According to HSEsol, a sheet of SnBiSbTe4 (remark: doubtful: the step to a band edge, which was taken from another method's bands, may not hold here) has a calculated energy gap of 0.92 eV. According to PBE, TiSnSe4 (I-4, #82) (m/n superlattice, m = 1, n = 1) has a calculated energy gap of 0.47 eV. According to revPBE, Pb2SSe (P4/nmm) has a calculated energy gap of 0.39 eV. Measurements on PbS0.5Se0.5 (alloy, Fm-3m) find a band gap of 0.33 eV (300 K). At the HSE06 level, strontium (Sr) (Fm-3m, #225) (remark: doubtful: the step to a band edge, which was taken from another method's bands, may not hold here) shows a calculated energy gap of 0.00 eV. In the lab, it shows a band gap of 0 eV (a metal, no gap). According to PBE+D3(BJ), a sheet of PtTe2 has a calculated energy gap of 0.65 eV. According to PBE, In2Al2P2BiSb (Pm) (1 + 1 superlattice) has a calculated energy gap of 0.00 eV. According to r2SCANh, CsCaYTe3 (Cmcm, #63) has a calculated energy gap of 2.37 eV. At the HSEsol level, a sheet of GeSb2Se4 shows a calculated energy gap of 0.37 eV. According to r2SCAN+rVV10, a sheet of MnBi2Te4 (two layers, parallel, Te over Bi) has a calculated energy gap of 0.71 eV. According to HSE03, a nanosheet of GeSSe has a calculated energy gap of 0.58 eV. At the WC level, wurtzite AlSb (P63mc) shows a calculated energy gap of 0.98 eV. Measurements on AlSb (phase not stated) find a band gap of 1.6 eV (indirect, conduction minimum at X). At the SCAN level, TaWCN (P3m1, #156) (m/n superlattice, m = 2, n = 2) shows a calculated energy gap of 0.00 eV.